Calculated properties

TaNbO5 [#25], shear strain of +5.4% between the [010] and [100] directions
functional: LDA
calculated E_gap: 1.83 eV

paraelectric LiNbO3 [R-3c]
functional: vdW-DF-cx
atomic volume: 10.8 Å^3/atom
experiment: volume = 10.29 Å³/atom (diffraction)

stannite Cu2HgGeS4 [#121]
functional: HSE03
calculated E_gap: 0.91 eV
experiment: Cu2HgGeS4 (high-temperature orthorhombic, Pmn21): band gap = 1.6 eV

2H-InAs, uniaxially strained by -2% along [1-100]
functional: GGA-PBE
lowest zone-center optical phonon frequency (negative if imaginary): 38.55 1/cm

Ta4Nb4As3P5 [Pm], -0.8% uniaxial strain along [100]
functional: r²SCAN+rVV10
average DOS within approximately ±0.4 eV of the Fermi level: 0.198 states/eV per atom

SnC [#8]
functional: GGA-PBE
remark: doubtful
average DOS within approximately ±0.2 eV of the Fermi level: 0.337 states/eV per atom

MgHfO3 [#140]
functional: SevenNet-0 (machine-learned potential)
formation energy from the elements: -2.89 eV/atom

Ni2AgCu3 [#6]
functional: LAK
average DOS within approximately ±0.2 eV of the Fermi level: 0.583 states/eV per atom

AgLiTa2O6 [#146]
functional: SevenNet-l3i5 (machine-learned potential)
VRH shear modulus G: 55.19 GPa
isotropic Young's modulus in the Voigt–Reuss–Hill (VRH) scheme: 141.0 GPa
C11: 183.2 GPa
C12: 55.36 GPa
C13: 69.80 GPa
C33: 197.5 GPa

PbTi2SnO6 [P4mm], -1.5% biaxial strain in the (110) plane
functional: GGA-PBEsol
atomic volume: 12.7 Å^3/atom

Mg4STe3 [#115]
functional: PET-MAD-S 1.6 (machine-learned potential)
VRH shear modulus G: 14.20 GPa
isotropic Young's modulus in the Voigt–Reuss–Hill (VRH) scheme: 38.02 GPa
C11: 62.67 GPa
C12: 21.70 GPa
C13: 33.83 GPa
C33: 49.70 GPa

TiS2, 2D sheet, in the unit cell of TiSe2
functional: WC
remark: without LO-TO splitting
highest optical phonon frequency at Γ: 345 1/cm

In2Ga3Al3N8 [#6]
functional: LDA
hole eff. mass (directional harmonic avg.): 0.610 m_e

Pb2TiZrO6 [P4/mmm]
functional: SevenNet-l3i5+D3(BJ) (machine-learned potential)
lowest zone-center optical phonon frequency (negative if imaginary): -231.2 1/cm

LaYSc2O6 [#155]
functional: BLYP
calculated E_gap: 4.00 eV

Mn6AlGaC2 [#225], uniaxially strained by +1.6% along [111]
functional: CHGNet 0.3.0 (machine-learned potential)
elastic strain energy: 0.624 meV per atom
uniaxial stress (tension positive): 1.119 GPa